Crystal	Space group	Case	Theory	E_f [eV atom⁻¹]	experiment
ZrNaAsCl	P4/mmm, no. 123	-	r2SCAN+rVV10	-1.4	-
barium zinc bromide (BaZnBr4)	Pbcn, no. 60	-	r2SCAN+rVV10	-1.8	-
LaMg3P3	P63/mmc	-	DFT (PBEsol)	-0.9	-
As3O4I	P2/c, no. 13	-	r2SCAN meta-GGA	-1.0	-
Ra-Ir-Sn compound Ra3Ir4Sn4	I-43m, no. 217	-	r2SCAN+rVV10	-0.4	-
Cs6LaScAs4O16	C2/m, no. 12	-	PBE0	-2.1	-
ordered RhSn0.5Ge0.5	P21/c, no. 14	-	r2SCAN meta-GGA	-0.6	-
ordered Na0.25Li0.75H	Cmmm, no. 65	-	r2SCAN meta-GGA	-0.4	-
Na3OI	Pm-3m	-	r2SCAN+rVV10	-1.4	-
Ca-Lu-Au compound CaLuAu2	Fm-3m, no. 225	-	r2SCAN meta-GGA	-0.8	-
NbO2Cl	P4/nmm	-	r2SCAN+D4	-2.4	-
VPbO3Br	Pca21, no. 29	-	r2SCAN+rVV10	-2.0	-
Nb7TiB8S8	P3m1, no. 156	-	r2SCAN meta-GGA	-1.1	-
LaIr	Cmcm	-	DFT (PBE)	-0.7	-
Ba3HfTi2O9	Cm	-	r2SCAN meta-GGA	-3.5	-
radium thorium oxide (Ra2ThO4)	Pbam, no. 55	-	r2SCAN meta-GGA	-3.3	-
Lu2O6S	C2/c, no. 15	-	r2SCAN meta-GGA	-2.9	-
Td-NbIrTe4	Pmn21	-	r2SCAN+rVV10	-0.5	-
EuGe2-type BaSi2	-	NSP calculation	r2SCAN+rVV10	-0.5	BaSi2 (Pnma): formation enthalpy = -140 kJ/mol, or -0.484 eV/atom (powder, Knudsen effusion vapour pressures)
ordered Ba0.5Sr0.5O	P4/mmm, no. 123	-	r2SCAN meta-GGA	-2.8	-
magnesium tin iodide (MgSnI4)	P2/c, no. 13	-	r2SCAN+rVV10	-0.9	-
AlGeS	R-3m, no. 166	-	r2SCAN+D4	-0.7	-
CdI2O6	Cc, no. 9	-	r2SCAN+rVV10	-0.6	-
Rb4CdO3	Cc	-	r2SCAN meta-GGA	-1.2	-
magnesium zinc oxide (Mg14ZnO15)	I4/m, no. 87	-	r2SCAN+rVV10	-2.9	-
Gd2CI2	P-3m1	-	r2SCAN+rVV10	-1.1	-
TiHCl	R-3m	-	r2SCAN+rVV10	-1.2	-
D023-ZrGa3	I4/mmm	-	r2SCAN meta-GGA	-0.5	-
CaPdPtSi2	I4mm	-	r2SCAN meta-GGA	-0.8	-
Ba-Au-Bi compound BaAuBi	P-6m2, no. 187	-	r2SCAN+rVV10	-0.9	-
barium palladium oxide (Ba3PdO)	Pnma, no. 62	-	r2SCAN+rVV10	-1.4	-
Mg-Au compound MgAu9	P-3m1, no. 164	-	r2SCAN meta-GGA	-0.2	-